Heusler InAg2Tm was studied in r2SCAN meta-GGA, where its volume per atom equals 20.4 A^3/atom. Measurements on it find a volume of 20.24 Å³/atom (diffraction).
Within r2SCAN meta-GGA, MoP (Pnma) is found to have a volume per atom of 14.5 A^3/atom. As measured, MoP (P-6m2) has a volume of 14.35 Å³/atom (diffraction).